Computed values

Compound  Symmetry  Case  Theory  Result  lab value
FeMg3Te4  #115  +3.6% biaxial strain in the (110) plane, other dimensions held  MACE-MPA-0 (machine-learned potential)  E_strained − E_unstrained 22.04 meV atom⁻¹; mean in-plane stress σ_∥ (positive = tensile) 2.787 GPa  -
In2O  #224  -  PBE+SOC  density of states N(E) averaged over approximately E_F ± 0.2 eV 0.551 states/eV per atom  -
ordered Ga0.5Al0.5As  #164  -  PBEsol  softest optical mode frequency at q = 0 (negative if unstable) 105.2 cm-1  -
AgLuS2  R-3m  -  revTPSS  hole conductivity effective mass (directional harmonic mean) 0.302 m_0  -
PbCdO2  #99  at 4.5 GPa  HSE06@PBE  theoretical min. direct gap 2.494 eV  -
PbYPS  #123  +2.4% biaxial strain in the (001) plane  PBE  softest optical mode frequency at q = 0 (negative if unstable) 54.28 cm-1  -
CuSn2CdO4  #44  -  PBE  mean atomic volume 18.3 Å³/atom  -
ordered Hf0.5Zr0.5N  #187  -0.8% biaxial strain in the (0001) plane  PBE  density of states N(E) averaged over approximately E_F ± 0.2 eV 0.259 states/eV per atom  -
MoVN2  #194  +1.6% biaxial strain in the (0001) plane  PBE  cell length a 2.840 Å; unit-cell parameter c 10.97 Å; theoretical density 7.580 g/cc; mean nearest-neighbour distance 2.111 Å; shortest V nearest-neighbour distance 2.084 Å; first-shell V bond distance (max.) 2.084 Å  -
ZrGeO4  #119  +4.5% biaxial strain in the (110) plane, other dimensions held  r2SCAN  E_strained − E_unstrained 59.04 meV atom⁻¹; mean in-plane stress σ_∥ (positive = tensile) 15.49 GPa  -
beta′-RuNb  -  +0.5% uniaxial strain along [110]  PBE  density of states N(E) averaged over approximately E_F ± 0.2 eV 1.164 states/eV per atom; average electron speed at the Fermi level 4.635 10⁵ m/s; E_strained − E_unstrained 0.177 meV atom⁻¹; uniaxial stress (tension positive) 0.778 GPa  -
Al4IrPt3  #146  -1% uniaxial strain along [0001]  PBEsol  mean atomic volume 14.3 Å³/atom  -
SnHfSiO6  P2  on the lattice of SnGeSiO6  PBE0@PBE  theoretical energy gap 5.75 eV  -
B20 NiSi  P213  +1.5% uniaxial strain along [110]  PET-OMat-S (machine-learned potential)  mean atomic volume 11.5 Å³/atom  unstrained NiSi (Pnma): volume 12.15 Å³/atom (diffraction)
BeSiN2  #187  -  PET-OMat-S (machine-learned potential)  enthalpy of formation -0.17 eV atom⁻¹  -
LiIO3  #173  -2% biaxial strain in the (0001) plane  GLLB-SC  theoretical min. direct gap 5.759 eV  -